Calculated properties

* rhombohedral GdKSeTe [R3m], +2.25% equibiaxial strain in (0001), other strain components zero: PBE magnetic moment per atom 1.75 μB per atom
* trigonal Al2Zr4CN [P-3m1]: PBEsol mean atomic volume 16.6 Å3/atom
* Sn2ScTaO6 [Fm-3m], at 5 GPa: HSE06 theoretical VBM–CBM gap 2.74 eV
* KLi2AuO2 [I4mm], +0.5% uniaxial strain along [110]: PBE theoretical VBM–CBM gap 2.68 eV
* CsKMnO3 [Cmcm]: PBE+U mean atomic volume 18.2 Å3/atom
* CdF2, sheet: PET-OMat-S (machine-learned potential) frequency of the lowest Γ-point optical mode (negative values denote imaginary frequencies) 234.0 1/cm
* rhombohedral AgCo [R-3m]: PBEsol mean atomic volume 13.7 Å3/atom
* C40 VSi2 [P6_422]: rSCAN density of states within about 0.2 eV of the Fermi energy 0.542 states/eV per atom
* 3R-RhCuO2: PBEsol theoretical Eg^dir 1.000 eV
* trigonal Au3RbSe2 [P-3m1], ε_biax = +3.6% in the (0001) plane: PBEsol static relative permittivity 11.4
* tetragonal PbTiSr2O6 [P4/mmm]: PBEsol single-crystal elastic constant C33 274.2 GPa, single-crystal elastic constant C44 70.83 GPa
* monoclinic W2InLiO8 [P2]: PBE+U mean atomic volume 12.1 Å3/atom; vs expt.: W2InLiO8 (C2/c): volume 11.47 Å³/atom (293 K, diffraction)
* GaB3As2Sb2 [P3m1], +1.6% uniaxial strain along [0001], other dimensions held: PBEsol mean nearest-neighbor separation 2.191 angstrom, shortest As nearest-neighbour distance 2.098 angstrom, maximum first-shell bond length around arsenic 2.359 angstrom
* monoclinic NiCoFe2 [P2/m]: EAM (force field) bulk elastic modulus 148 GPa
* trigonal Zn5MgSe6 [P3m1], ε_biax = -0.8% in the (10-10) plane: HSE06@PBE theoretical VBM–CBM gap 2.66 eV
* cubic TlCl [Pm-3m]: PBEsol unit cell dimension a 3.766 angstrom, volumetric mass density 7.454 g/cm3, mean nearest-neighbor separation 3.262 angstrom; vs expt.: a = 3.845 Å (single crystal), density 7.018 g/cm³ (CsCl type, 298 K, X-ray density)
* trigonal HgCdS2 [P3m1]: PBEsol volumetric mass density 6.253 g/cm3, mean nearest-neighbor separation 2.530 angstrom, unit cell dimension a 4.143 angstrom, unit-cell parameter c 6.738 angstrom, avg. NN distance at the S site (4 neighbors) 2.534 angstrom
* Cd5ZnS3Se3 [P3m1]: Stillinger-Weber (force field) (remark: without LO-TO splitting) highest optical phonon frequency at Γ 418 1/cm
* cubic GaB3P4 [P-43m]: revTPSS enthalpy of formation -0.16 eV atom⁻¹
* trigonal GeSi3C3Sn [P3m1], ε_biax = +1% in the (0001) plane: LDA density of states within about 0.4 eV of the Fermi energy 0.143 states/eV per atom
* cubic Mg4Te3Se [P-43m]: HSE06 theoretical VBM–CBM gap 2.89 eV
* orthorhombic NiCo2Fe3 [Cmmm], ε_biax = +2% in the (001) plane: PBE maximum first-shell bond length around nickel 2.917 angstrom, lattice strain Δd/d0 of the (001) planes -3.469 %
* hexagonal SnIn3Pd8 [P-6m2], at p = 12 GPa: AM05 theoretical VBM–CBM gap 0.00 eV
* rhombohedral TiSnPb2O6 [R3m], [0001] axis strained uniaxially by -1.6%: PET-OMat-S (machine-learned potential) energy difference ΔE with respect to the unstrained lattice 1.905 meV per atom, σ (uniaxial, tension positive) -2.804 GPa